DFT results

| formula | space group | case | theory | remark | cell volume per atom [Å3/atom] | lab value |
|---|---|---|---|---|---|---|
| ordered Sn$_{0.25}$Si$_{0.25}$Ge$_{0.5}$ | R$\bar{3}$m | (0001) plane strained biaxially by +2.25% | GFN1-xTB (tight binding) | - | 26.4 | - |
| Zn$_7$S$_5$Se$_2$ | I$\bar{4}$m2 | - | Stillinger-Weber (force field) | - | 20.7 | - |
| PtCuOSe | R3m | - | optB86b-vdW | - | 14.4 | - |
| ordered Ga$_{0.5}$Al$_{0.5}$Sb | R3m | - | PET-OMAD-S+D3(BJ) (machine-learned potential) | - | 27.9 | - |
| Hf-Pt compound Hf$_3$Pt | P6$_3$/mmc | - | r2SCAN | - | 19.6 | - |
| cadmium zinc sulfide (CdZn$_5$S$_6$) | P3m1 | pressurized to 0.5 GPa | PBE+D3(BJ) | - | 20.0 | - |
| Ti-Cu compound TiCu | P$\bar{6}$m2 | (0001) plane strained biaxially by -1.6% | EAM (force field) | doubtful: it relaxed to a cell whose proportions differ from the given one's by over 8% | 14.7 | unstrained TiCu (P4/mmm): volume = 14.08 Å³/atom (diffraction) |
| indium telluride (In$_2$Te$_5$) | I4/m | - | PBEsol | - | 33.0 | In2Te5 (C2/c): volume = 35.19 Å³/atom (diffraction) |
| Re-Pd compound Re$_3$Pd$_5$ | Pmm2 | - | PBEsol | - | 14.4 | - |
| titanium indium nitride (TiInN$_2$) | P4/mmm | - | LDA | - | 10.9 | - |
| RuNiGeSi | Pm | - | SevenNet-0 (machine-learned potential) | - | 13.7 | - |
| copper zirconium tungsten oxide (CuZrWO$_6$) | P4$_2$nm | (110) plane strained biaxially by -1% | PET-OMat-S (machine-learned potential) | - | 11.9 | - |